Compound & Symmetry & expt. & Functional & net magnetic moment μ [μB/atom] \\
\hline
CoNi & R-3m & Co0.5Ni0.5 (alloy, fcc, Fm-3m): saturation moment per atom 1.173 μB (298 K) & AM05 & 1.12 \\
CrSiTe3 & R-3 & saturation moment per atom 0.572 μB (single crystal, 2 K, SQUID magnetometry) & HSE06 & 0.60 \\
TiGa3O6 & R3 & - & r²SCAN & 0.10 \\
Fe2CoPt & Cmcm & - & PBEsol & 1.84 \\